Q: What does DFT (PBEsol) give for Ta2AlC MAX phase (-1% biaxial strain in the (11-20) plane) (remark: without LO-TO splitting)?
A: The ω_max(Γ) is 699 cm-1.

Q: What does PET-OMAD-S+D3(BJ) (machine-learned potential) give for N3SO2F in Cc, no. 9 (at 1 GPa)?
A: The lowest optical-branch frequency at the BZ center (negative for an imaginary mode) is 50.17 cm-1.

Task: estimate the HSE06+BSE result for ramsdellite TiO2.
Answer: lowest direct exciton binding energy 0.541 eV, E_opt (first bright exciton) 3.709 eV and real part of the complex refractive index at 589 nm with excitonic effects 2.488
Experiment gives TiO2 (phase not stated) a refractive index of 2.853 (single crystal, at 435.8 nm, 298 K). Experiment gives TiO2 (rutile, P42/mnm) an exciton binding energy of 4 meV (1.6 K, approximate, 1s exciton peak below main edge, wavelength-modulated optical absorption).

Q: What does r2SCAN+D3(BJ)-ATM give for Ca8CdPd3 in P422, no. 89?
A: The theoretical bandgap energy is 0.0 eV.

Task: estimate the SevenNet-l3i5 (machine-learned potential) result for BaB2HfO6 in R-3c, no. 167.
Answer: C44 19.26 GPa, Poisson's ratio (Voigt–Reuss–Hill average) 0.323, polycrystalline longitudinal sound velocity 5.074 km/s, transverse acoustic velocity vT in polycrystalline form 2.595 km/s and Debye temperature from elastic wave velocities 364.1 K

Task: estimate the HISS result for RbK2InCl4 in P2/m, no. 10 (+0.75% biaxial strain in the (001) plane).
Answer: theoretical minimum direct energy gap 4.703 eV

Task: estimate the M06-2X result for GaAlO3 in R3m, no. 160 (at 0.5 GPa).
Answer: theoretical minimum direct energy gap 7.433 eV
As measured, GaAlO3 (alloy, R-3c) has a band gap of 6.45 eV (film, XPS energy-loss onset).

Q: What does HSE06 hybrid DFT give for YMnSi in P4/nmm, no. 129?
A: The DOS within ~0.2 eV of EF is 0.306 states/eV per atom, the near-EF spin polarization is -60.56 % and the maximum site-projected spin moment is 4.212 μB.

Q: What does DFT (PBEsol) give for CsRb2Ir3Te6 in Cm, no. 8?
A: The G_VRH is 26.55 GPa, the VRH Young's modulus is 67.45 GPa, the Poisson's ratio (Voigt–Reuss–Hill average) is 0.270, the polycrystalline longitudinal sound velocity is 3.285 km/s and the transverse acoustic velocity vT in polycrystalline form is 1.844 km/s.

Task: estimate the PBEsol+DMFT result for HfZrTiSe6 in P312, no. 149.
Answer: largest screened d-shell local moment in the paramagnetic phase 0.000 μB and max. instantaneous d moment 1.449 μB

Task: estimate the HSE06 hybrid DFT result for gamma-Ni2SiO4 (-1.5% biaxial strain in the (111) plane).
Answer: magnetic moment 0.6 μB per atom

Task: estimate the r2SCAN+rVV10 result for Ti5Pd in Cmmm, no. 65.
Answer: formation enthalpy -0.2 eV/atom

Task: estimate the vdW-DF2 result for ZrTiCu in Imma, no. 74 (remark: doubtful: it includes the strain energy of another functional's geometry).
Answer: formation enthalpy 0.0 eV/atom

Task: estimate the rev-vdW-DF2 result for Sc2Zr2Ag in I4/mmm.
Answer: DOS within ~0.2 eV of EF 1.217 states/eV per atom

Task: estimate the DFT (PBEsol) result for V in P6/mmm, no. 191.
Answer: lowest optical-branch frequency at the BZ center (negative for an imaginary mode) -210.4 cm-1

Q: What does PET-MAD-S 1.6 (machine-learned potential) give for ordered Ta0.5Nb0.5Bi in Pmm2, no. 25 (+2% biaxial strain in the (010) plane)?
A: The strain energy is 8.679 meV atom⁻¹ and the half-trace of the in-plane stress tensor (compression negative) is 2.937 GPa.

Q: What does r2SCAN meta-GGA give for Mn2InB2 in Cmmm, no. 65?
A: The lowest optical-branch frequency at the BZ center (negative for an imaginary mode) is 92.78 cm-1.

Q: What does HSE06 hybrid DFT give for LaInGaAl2 in Cmcm, no. 63?
A: The DOS within ~0.4 eV of EF is 0.400 states/eV per atom, the highest phonon frequency at q = 0 for the cell used in the calculation is 289.5 cm-1 and the ΔE_mix vs. I4/mmm LaGa2Al2 and I4/mmm LaIn2Al2 is 5.042 meV atom⁻¹.

Task: estimate the r2SCAN meta-GGA result for B2 PdAl (+1.2% biaxial strain in the (001) plane) (remark: doubtful: the k-mesh, or the interpolation on it, may be too coarse).
Answer: lowest optical-branch frequency at the BZ center (negative for an imaginary mode) 232.3 cm-1

Task: estimate the TASK result for AlSi2HS in P3m1, no. 156.
Answer: average electron effective mass 0.56 m0

Task: estimate the HSE06 hybrid DFT result for Sn5GeSi3C3 in Cm, no. 8.
Answer: DOS within ~0.4 eV of EF 0.053 states/eV per atom and ΔE_mix vs. R3m Ge2SiC and R3m Sn2SiC -45.68 meV atom⁻¹

Q: What does r2SCAN meta-GGA give for Si7C in Amm2, no. 38 (-1% biaxial strain in the (010) plane)?
A: The mean atomic volume is 17 Å³/atom.

Task: estimate the PET-MAD-S 1.6 (machine-learned potential) result for InAlBAs3 in Cm, no. 8.
Answer: mean atomic volume 21 Å³/atom

Q: What does MACE-MPA-0 (machine-learned potential) give for Nb4TiMo in P-3m1?
A: The lowest optical-branch frequency at the BZ center (negative for an imaginary mode) is 131.8 cm-1.

Q: What does DFT-LDA give for MnGa2Se4 in I-4 (-3.6% biaxial strain in the (001) plane)?
A: The lowest optical-branch frequency at the BZ center (negative for an imaginary mode) is 70.92 cm-1.

Q: What does vdW-DF-cx give for 2H-WTe2 in P6_3/mmc, no. 194 (+1.6% uniaxial strain along [0001])?
A: The theoretical minimum direct energy gap is 1.052 eV.

Task: estimate the DFT (PBEsol) result for PdCuAl2 in P4/mmm, no. 123 (on the lattice of PdCuZn2).
Answer: DOS within ~0.2 eV of EF 0.228 states/eV per atom and average electron speed at the Fermi level 10.86 10⁵ m/s

Task: estimate the HSE06 hybrid DFT result for PdAu4Sn in C2/m, no. 12.
Answer: lowest optical-branch frequency at the BZ center (negative for an imaginary mode) 50.94 cm-1

Task: estimate the r2SCAN meta-GGA result for Rb2NaGaI4 in P2/m, no. 10 (at 2 GPa).
Answer: lowest optical-branch frequency at the BZ center (negative for an imaginary mode) 25.02 cm-1, average high-frequency dielectric constant 3.738 and n∞ (orientational average) 1.933

Task: estimate the optPBE-vdW result for ordered Mg0.25Cd0.75Se0.25Te0.75 in Pmm2, no. 25 (+1% uniaxial strain along [010]).
Answer: mean atomic volume 34 Å³/atom

Q: What does DFT (PBEsol) give for K2Pd3Te4 in Fmmm, no. 69?
A: The G_VRH is 7.15 GPa, the VRH Young's modulus is 19.06 GPa, the highest phonon frequency at q = 0 for the cell used in the calculation is 219.7 cm-1, the Poisson's ratio (Voigt–Reuss–Hill average) is 0.333, the polycrystalline longitudinal sound velocity is 2.219 km/s and the transverse acoustic velocity vT in polycrystalline form is 1.110 km/s.

Task: estimate the r2SCAN+SOC result for CuNiO2 in C2/m, no. 12 (remark: doubtful).
Answer: maximum site-projected spin moment 1.528 μB and largest orbital moment magnitude on any atom 0.075 μB